{"formula": "ordered W₀.₅Mo₀.₅SSe", "sg": "Pmc2₁", "case": "two-dimensional (2D) nanosheet, 2-layer slab", "xc": "HSE12", "electron affinity [eV]": 3.8}
{"formula": "MoReS3Te", "sg": "Pmn21", "case": "sheet, 4 layers", "xc": "r²SCAN+D3(BJ)-ATM", "remark": "doubtful: the differences between the cells may be largely numerical noise or rounding", "density of states within about 0.2 eV of the Fermi level [states/eV per atom]": 0.625}
{"formula": "hcp Rb", "sg": "P6₃/mmc", "case": "neutral point defect V_{Rb}, 36-atom supercell, referenced to the pure elements", "xc": "r2SCAN", "formation energy [eV]": 0.3, "expt.": "Rb (Im-3m): vacancy formation energy 0.3 eV"}
{"formula": "wolframite-type TaScO₄", "case": "point defect Lu_{Ta}, 1 of 4 replaced", "xc": "r2SCAN", "lattice constant a [Å]": 4.812, "lattice constant b [Å]": 5.769, "lattice constant c [Å]": 5.218, "mean distance from the doped site to its 6 nearest neighbours [Å]": 2.175, "change in volume per atom [%]": 3.679}
{"formula": "ordered CuGa₀.₇₅Al₀.₂₅Se₂", "sg": "P1", "case": "neutral point defect V_{Se} (site 7 of 8), calculated in a cell of 32 atoms", "xc": "PBEsol", "mean outward shift of the defect site's first shell of neighbours [Å]": 0.064, "largest shift of a host atom [Å]": 0.703}
{"formula": "(010) fergusonite NbDyO₄ surface", "case": "d_slab = 5.5 Å", "xc": "mBEEF", "calculated band gap [eV]": 0.9, "expt.": "NbDyO4 (C2/c): optical gap 4.93 eV (from a fit with excitons, not a Tauc plot, at room temperature, by diffuse reflectance, on a powder)"}
{"formula": "Al₈Nb", "sg": "C2/m", "case": "two solute atoms near each other", "xc": "PBEsol", "density of states within about 0.4 eV of the Fermi level [states/eV per atom]": 0.472}
{"formula": "Rh4CuZn3", "sg": "I4/mmm", "case": "neutral Zn vacancy (site 2 of 2), 32-atom cell, from the pure elements", "xc": "PBEsol", "formation energy [eV]": 2.9}
{"formula": "cubic Mg₃N₂", "case": "point defect Pt_{Mg}, 1 of 24 replaced", "xc": "HSE06", "lattice constant a [Å]": 9.934, "change in volume per atom [%]": 0.412}
{"formula": "PdZr₆Se₂", "case": "(101̄0)-cut slab, slab thickness of about 13 Å, indexed in the ordered cell, Zr atoms nearest the surface replaced with Ti", "xc": "HISS", "net magnetic moment [μB per atom]": 0.3}
{"formula": "fluorite-type RaF₂", "xc": "mBEEF", "remark": "doubtful: it includes the strain energy of another functional's geometry", "formation energy [eV per atom]": -4.1}
{"formula": "ZrSc₂YSb₂", "sg": "I4mm", "xc": "WC", "density of states within about 0.4 eV of the Fermi level [states/eV per atom]": 1.087}